r2SCAN meta-GGA gives BaLa2Se3 [P-3m1] (+1.2% shear strain between [11-20] and [0001]) (remark: without LO-TO splitting) an ω_max(Γ) of 180 cm^-1.
PET-MAD-S 1.6 (machine-learned potential) predicts that CdZnAg2Au4 [I4/mmm, no. 139] (+1% [110] uniaxial strain) has an atomic volume of 18 Å³ per atom.
DFT (PBEsol) gives Mg3CaSr2 [P4/mmm, no. 123] a bulk resistivity at room temperature of 20 uOhm cm.
r2SCAN meta-GGA predicts that Co2ZrP2 [P-3m1, no. 164] has a D(E) averaged from about 0.2 eV below to about 0.2 eV above E_F of 0.811 states/eV per atom, a direction-averaged Drude plasma frequency of 4.062 eV, an unscreened plasma energy in the basal plane of 3.859 eV, an intraband plasma frequency ω_p (E ∥ c) of 4.440 eV, a directionally averaged resistivity–mean free path product of 10.03 10⁻¹⁶ Ω m² and a resistivity–mean free path product in the basal plane of 10.75 10⁻¹⁶ Ω m².
r2SCAN meta-GGA predicts that Y3InN [Pm-3m] has a compression modulus of 92 GPa.
PET-OMAD-S (machine-learned potential) predicts that Zn7S2Se3Te2 [R3m, no. 160] has an atomic volume of 23 Å³ per atom.
In the lab, unstrained ZnSnSb2 (chalcopyrite, I-42d) shows a band gap of 0.4 eV (298 K). HSE06 hybrid DFT predicts that chalcopyrite zinc tin antimonide (-2% [110] uniaxial strain) has a computed minimum direct band gap of 0.417 eV.
HSE06 hybrid DFT gives Y2AgAsTe2 [I-4m2, no. 119] a formation energy from the elements of -1.0 eV per atom.
DFT (PBEsol) gives AlOsMoLi [F-43m, no. 216] (ε_biax = +1.2% in the (001) plane) a D(E) averaged from about 0.2 eV below to about 0.2 eV above E_F of 0.131 states/eV per atom, an elastic strain energy of 3.241 meV per atom and a half-trace of the in-plane stress tensor (compression negative) of 3.172 GPa.
r2SCAN meta-GGA predicts that SrCaSb4 [P-1] has an aggregate compressional wave velocity V_P of 3.375 km s⁻¹, a shear sound speed (polycrystalline) of 1.934 km s⁻¹ and a θ_D from the mean sound velocity of 203.4 K.
DFT (PBEsol) gives Ca2In4S5O3 [Cm] a harmonic mean of the directional hole effective masses of 0.709 mₑ, a VRH shear modulus G of 30.82 GPa, an E_Hill of 81.40 GPa, a highest Gamma-point phonon wavenumber of the calculated cell of 471.2 cm^-1, a Hill-averaged Poisson ratio of 0.320 and an aggregate compressional wave velocity V_P of 5.015 km s⁻¹.
DFT (PBEsol) predicts that NiRu3Mo2 [P-6m2, no. 187] (sheared by +6.75% between the [11-20] and [1-100] axes) has a D(E) averaged from about 0.2 eV below to about 0.2 eV above E_F of 1.195 states/eV per atom, a largest atomic spin magnetic moment of 0.000 Bohr magnetons, an elastic strain energy of 22.00 meV per atom and a shear stress component of 7.436 GPa.
r2SCAN meta-GGA gives SnMgCs2Te4 [I-42m, no. 121] a lattice parameter along the a axis of 9.277 angstrom, a lattice parameter c of 7.491 angstrom, a crystallographic density D_x of 4.736 g/cm^3 and a nearest-neighbor distance averaged over all atoms of 3.032 angstrom.
In the lab, unstrained Ir (Fm-3m) shows a band gap of 0 eV (a metal, no gap). HSE06 hybrid DFT gives fcc Ir [Fm-3m] (-1.5% uniaxial strain along [111]) a computed bandgap energy of 0.0 eV.
r2SCAN meta-GGA gives CdPbNa2Cl6 [R3, no. 146] a harmonic mean of the directional hole effective masses of 1.841 mₑ.
DFT (PBEsol) predicts that Al3CoCr2 [P4/mmm, no. 123] (remark: not the ground state; without LO-TO splitting) has an ω_max(Γ) of 380 cm^-1.